Calculated properties

At the DFT-PBEsol level, Ta2Zr2Ru (space group I4/mmm) shows a lowest q = 0 optical phonon frequency ν_opt (minus sign if imaginary) of 84.58 cm⁻¹. Experiment gives unstrained LaTaO4 (Cmc21) a volume of 13.63 Å³/atom (diffraction). At the r²SCAN+SOC level, orthorhombic LaTaO4 (-1.5% biaxial strain in the (100) plane) shows a mean atomic volume of 13 A^3/atom.